DFT results

Q: What does DFT (LDA) give for MoAg (P4/mmm) ((001)-plane biaxial strain: +2.4%)?
A: The density of states within about 0.2 eV of the Fermi energy is 0.705 states/eV per atom, the ⟨vF⟩ is 5.915 10⁵ m/s and the mean biaxial stress (tension positive) is 8.338 GPa.

Task: estimate the DFT-PBE result for a two-dimensional (2D) nanosheet of GeBi2Se2Te2.
Answer: calculated band gap Eg 0.75 eV

Q: What does PBE+D3(BJ) give for ordered GaTe0.5Se0.5 (P-3m1) (+1.5% axial strain in the [1-100] direction)?
A: The avg. transverse strain εT is -0.337 %.

Task: estimate the rev-vdW-DF2 result for Sn2Ge2SeS2Te (Pm).
Answer: atomic volume 25.9 Å3/atom

Task: estimate the GLLB-SC result for ordered Mg0.25Cd0.5Zn0.25Te (Cm).
Answer: effective mass of electrons 0.12 mₑ

Q: What does PBE+U give for Cs4CrSbO5 (Cm)?
A: The E_form is -1.79 eV atom⁻¹.

Task: estimate the DFT-r2SCAN result for Ti2CoNiSi2 (P21/m).
Answer: atomic volume 12.9 Å3/atom

Task: estimate the PW91 result for rutile manganese difluoride (remark: not the ground state).
Answer: atomic volume 13.3 Å3/atom
Experimentally, it has a volume of 13.10 Å³/atom (diffraction).

Task: estimate the HSE06@PBE result for In3GaAl2N6 (P3m1).
Answer: calculated band gap Eg 1.42 eV

Task: estimate the r2SCAN+D3(BJ) result for ZrSe2 (zirconium(IV) selenide) (Fm-3m).
Answer: E_form -1.24 eV atom⁻¹

Q: What does DFT-PBE give for D03 Fe3Ga (Fm-3m)?
A: The density of states within about 0.2 eV of the Fermi energy is 0.816 states/eV per atom, the ⟨vF⟩ is 2.617 10⁵ m/s, the spin polarisation of the electronic states near the Fermi level is -39.93 % and the maximum spin magnetic moment on a single atom is 2.387 μ_B.
Experiment gives Fe3Ga (Fm-3m) an ordered moment of 1.7 μB (for Fe).

Q: What does DFT-PBE give for In2O3 (indium sesquioxide) (P-3m1)?
A: The calculated min. direct gap is 0.561 eV.
Experiment gives In2O3 (cubic, Ia-3) a band gap of 2.8 eV.

Q: What does DFT-PBEsol give for YLuSi2O7 (C2)?
A: The lowest optical phonon frequency at Γ (imaginary shown as negative) is 100.3 cm^-1, the direction-averaged optical dielectric constant is 3.301 and the mean long-wavelength refractive index is 1.817.

Task: estimate the vdW-DF-cx result for a two-dimensional (2D) nanosheet of PbFI.
Answer: lowest optical phonon frequency at Γ (imaginary shown as negative) 42.71 cm^-1

Q: What does DFT-PBE give for Hf5Nb3N8 (P2/m) ([100] axis strained by -1.5%, remaining dimensions unchanged)?
A: The density of states within about 0.4 eV of the Fermi energy is 0.320 states/eV per atom, the E(ε) − E(0) is 3.812 meV per atom and the uniaxial stress (+ tensile, − compressive) is -7.042 GPa.

Q: What does DFT-PBE give for FeCoSi (P-3m1) ((0001)-plane biaxial strain: +2.4%) (remark: doubtful)?
A: The density of states within about 0.2 eV of the Fermi energy is 0.444 states/eV per atom, the spin polarisation of the electronic states near the Fermi level is 15.04 % and the E(ε) − E(0) is 16.38 meV per atom.

Task: estimate the DFT-PBEsol result for PtCo7Ge7Si (Cm) ((010)-plane biaxial strain: -2%).
Answer: atomic volume 12.9 Å3/atom

Q: What does DFT-r2SCAN give for ordered BaTi0.5Zr0.5O3 (P4/mmm)?
A: The C33 is 319.2 GPa, the C44 is 105.9 GPa, the Poisson's ratio νH in the Hill approximation is 0.237, the vL (polycrystal) is 7.154 km s⁻¹, the polycrystalline transverse sound velocity is 4.198 km s⁻¹ and the ΘD (elastic) is 577.0 K.

Task: estimate the PW91 result for Sc3InN4 (R-3m) (-1.5% uniaxial strain along [1-100]).
Answer: calculated band gap Eg 0.61 eV

Task: estimate the PBE+D3(BJ) result for ordered WS1.75Te0.25 (Cm).
Answer: directionally averaged hole effective mass (harmonic mean) 0.755 mₑ

Task: estimate the PET-OMAD-S (machine-learned potential) result for ordered Mg0.5Zn0.5O (P3m1).
Answer: atomic volume 11.9 Å3/atom

Task: estimate the PBE+D3(BJ) result for ordered AuBr0.5Cl0.5 (I4_1md).
Answer: lattice parameter along the a axis 6.925 Å, c lattice constant 8.784 Å, mass density 8.031 g/cm^3 and mean NN distance 2.349 Å

Task: estimate the MACE-MPA-0 (machine-learned potential) result for V2W2CN3 (Pmm2) ((001)-plane biaxial strain: +1%).
Answer: atomic volume 9.6 Å3/atom

Q: What does DFT-PBEsol give for ordered Hf0.25Zr0.25Ti0.5O2 (I-4m2)?
A: The lattice parameter along the a axis is 6.764 Å, the c lattice constant is 6.341 Å, the mass density is 5.650 g/cm^3 and the mean NN distance is 1.848 Å.